Q: What does PBEsol+D3 give for rhombohedral CdZnSeTe (space group R3m) (+1.6% (10$\bar{1}$0) biaxial strain, out-of-plane dimension fixed)?
A: The calculated energy gap is 0.43 eV.

Task: estimate the r²SCAN result for monoclinic CaMgPO$_{4}$F (space group C2/c) (shear strain of +3.38% between the [100] and [010] directions).
Answer: strain energy 1.801 meV per atom and shear stress 1.613 GPa

In the lab, unstrained ZnSe (F-43m) shows a band gap of 2.69 eV.
Q: What does HSE give for ZnSe (space group R3m) (on the lattice of ZnS)?
A: The calculated energy gap is 3.18 eV.

As measured, LaCuOS (P4/nmm) has a density of 6.14 g/cm³ (measured density) and a = 3.996, c = 8.517 Å (powder, X-ray diffraction).
Task: estimate the HSE result for tetragonal LaCuOS (space group P4/nmm).
Answer: ρ 6.121 g/cm3, mean NN distance 2.388 Å, a-axis lattice constant 3.984 Å, cell length c 8.562 Å and ⟨d$_{NN}$⟩ (S site, 4-fold coordination) 2.424 Å